{"compound": "Mg3Cd2HgSe6", "space_group": "P3m1", "method": "DFT (PBEsol)", "volume [Å³/atom]": 27}
{"compound": "Ta2W3Mo2", "space_group": "R-3m", "system": "(0001) plane strained biaxially by +2%", "method": "DFT (r2SCAN)", "volume [Å³/atom]": 17}
{"compound": "NiInSn", "space_group": "P4mm", "system": "at 4 GPa", "method": "SevenNet-l3i5 (machine-learned potential)", "volume [Å³/atom]": 19}
{"compound": "FeTi2Si2", "space_group": "P4/mbm", "system": "+0.5% biaxial strain in the (100) plane", "method": "DFT (r2SCAN)", "remark": "doubtful", "volume [Å³/atom]": 14}
{"compound": "Nb3MoSe2Te6", "space_group": "P3m1", "system": "-1.5% uniaxial strain along [1-100]", "method": "r²SCAN+rVV10", "volume [Å³/atom]": 25}
{"compound": "ZrBi", "space_group": "P213", "experiment": "ZrBi (Cmcm): volume = 24.80 Å³/atom (293 K, diffraction)", "method": "HSE12", "volume [Å³/atom]": 24}
{"compound": "Zn4SSe2Te", "space_group": "Pmm2", "system": "under 2 GPa pressure", "method": "PET-MAD-S 1.6 (machine-learned potential)", "volume [Å³/atom]": 23}
{"compound": "W5Ta", "space_group": "P4/mmm", "system": "(001) plane strained biaxially by -1%", "method": "SG4", "volume [Å³/atom]": 16}
{"compound": "NiSe2", "space_group": "C2/m", "system": "(001) plane strained biaxially by +3.6%", "experiment": "unstrained NiSe2 (Pa-3): volume = 17.65 Å³/atom (diffraction)", "method": "DFT (r2SCAN)", "volume [Å³/atom]": 19}
{"compound": "Mo2GaC", "space_group": "R-3m", "method": "DFT (PBEsol)", "volume [Å³/atom]": 13}
{"compound": "NaInGeS4", "space_group": "I-4", "method": "MACE-MPA-0+D3(BJ) (machine-learned potential)", "volume [Å³/atom]": 26}
{"compound": "PbBi2S4", "space_group": "R-3m", "system": "(0001) plane strained biaxially by -3%", "experiment": "unstrained PbBi2S4 (Pnma): volume = 24.86 Å³/atom (diffraction)", "method": "vdW-DF-C09", "volume [Å³/atom]": 25}
{"compound": "Y2WMoGe2C", "space_group": "Cm", "method": "DFT (r2SCAN)", "volume [Å³/atom]": 18}
{"compound": "Ta3Nb2Rh", "space_group": "P4/mmm", "system": "(001) plane strained biaxially by -0.75%", "method": "DFT (r2SCAN)", "volume [Å³/atom]": 17}
{"compound": "HfMo2TiO8", "space_group": "P2/m", "method": "DFT (r2SCAN)", "volume [Å³/atom]": 11}
{"compound": "Mn4N", "space_group": "Pm-3m", "system": "+1.6% [111] uniaxial strain", "experiment": "unstrained Mn4N (Pm-3m): volume = 11.57 Å³/atom (diffraction)", "method": "DFT (r2SCAN)", "remark": "doubtful", "volume [Å³/atom]": 13}
{"compound": "CFN", "space_group": "Pmmn", "method": "PET-MAD-S 1.6+D3(BJ) (machine-learned potential)", "remark": "doubtful: it relaxed to a cell whose proportions differ from the given one's by over 8%", "volume [Å³/atom]": 17}
{"compound": "Fe5Ir", "space_group": "Amm2", "method": "DFT (PBEsol)", "remark": "doubtful", "volume [Å³/atom]": 11}
{"compound": "WMo2Se6", "space_group": "P-6m2", "system": "(0001) plane strained biaxially by -1.5%", "method": "HSE06+D3", "volume [Å³/atom]": 20}
{"compound": "In2STe2", "space_group": "R-3m", "method": "rev-vdW-DF2", "volume [Å³/atom]": 28}
{"compound": "Cd2Zn3Se5", "space_group": "I-4m2", "method": "PET-OMat-S+D3(BJ) (machine-learned potential)", "volume [Å³/atom]": 25}
{"compound": "Ca2PdAu3In2", "space_group": "P3m1", "system": "(0001) plane strained biaxially by +1%", "method": "MACE-MPA-0 (machine-learned potential)", "volume [Å³/atom]": 23}
{"compound": "BeCu2GeSe4", "space_group": "I-4", "method": "DFT (r2SCAN)", "volume [Å³/atom]": 20}
{"compound": "PbSnCdSe3", "space_group": "P21/m", "method": "SOGGA", "volume [Å³/atom]": 28}